Calculated properties

Ca$_4$Au$_4$As$_3$P in Fmm2 was studied in r2SCAN meta-GGA, where its cell volume per atom equals 22.3 Å³/atom.

Within DFT-LDA, orthorhombic AgCNS in Pnnm is found to have a cell volume per atom of 18.3 Å³/atom. In the lab, it shows a volume of 20.16 Å³/atom (diffraction).

Within SevenNet-0 (machine-learned potential), Ru$_4$Zn$_3$NiP$_4$ in P$\bar{4}$3m is found to have a cell volume per atom of 14.0 Å³/atom.

CuSbSn in P4/nmm was studied in r2SCAN meta-GGA, where its cell volume per atom equals 22.9 Å³/atom.

Within SevenNet-0 (machine-learned potential), Ta2InC in P63/mmc is found to have a cell volume per atom of 15.8 Å³/atom.

ordered Si$_{0.5}$Ge$_{0.5}$ in P$\bar{3}$m1 was studied in DFT (PBEsol), where its cell volume per atom equals 21.3 Å³/atom.

Within r2SCAN meta-GGA, TaNbGe in Fmmm (+2% axial strain in the [001] direction) is found to have a cell volume per atom of 17.0 Å³/atom.

Within DFT (PBEsol), Os2S5 in C2/m is found to have a cell volume per atom of 19.7 Å³/atom.

Au2Ga2Te3Se in C2 was studied in HSE06 hybrid DFT, where its cell volume per atom equals 28.6 Å³/atom.

Within LC-ωPBE+SOC, Hg$_4$ZnSe$_2$Te$_3$ in R3m (biaxial ε$_∥$ = -1%, (11$\bar{2}$0) plane) is found to have a cell volume per atom of 29.3 Å³/atom.

Na$_2$CdF$_6$ in Fm$\bar{3}$m was studied in WC, where its cell volume per atom equals 14.2 Å³/atom.

Pt$_3$CdAg in P2/m was studied in vdW-DF3-opt2, where its cell volume per atom equals 16.2 Å³/atom.

Within HSE06 hybrid DFT, CaPt$_3$Al$_2$ in P6/mmm is found to have a cell volume per atom of 17.6 Å³/atom.

zinc-blende AlAs in F-43m was studied in r2SCAN meta-GGA, where its cell volume per atom equals 22.9 Å³/atom. In the lab, AlAs (F-43m) shows a volume of 22.67 Å³/atom (diffraction).

thortveitite (Sc2Si2O7) in C2/m was studied in DFT-LDA, where its cell volume per atom equals 11.2 Å³/atom. In experiments on Sc2Si2O7 (C2/m), the volume is 11.47 Å³/atom (diffraction).

NbRh$_2$Al in P4/mmm was studied in OFR2, where its cell volume per atom equals 14.3 Å³/atom.